Task: estimate the DFT-r2SCAN result for HfInS2 [R-3m, rhombohedral].
Answer: stiffness matrix element C13 3.56 GPa, stiffness matrix element C33 75.88 GPa, stiffness matrix element C44 3.10 GPa and ν (Hill average) 0.324

Q: What does DFT-r2SCAN give for WC-type TaC?
A: The stiffness matrix element C13 is 139.0 GPa, the stiffness matrix element C33 is 786.1 GPa, the stiffness matrix element C44 is 74.04 GPa, the ν (Hill average) is 0.301, the longitudinal acoustic velocity (polycrystalline average) is 5.937 km/s and the transverse acoustic velocity v_T in polycrystalline form is 3.165 km/s.
Measurements on TaC (Fm-3m) find a Poisson's ratio of 0.24 (experiment of Brown et al. 1966).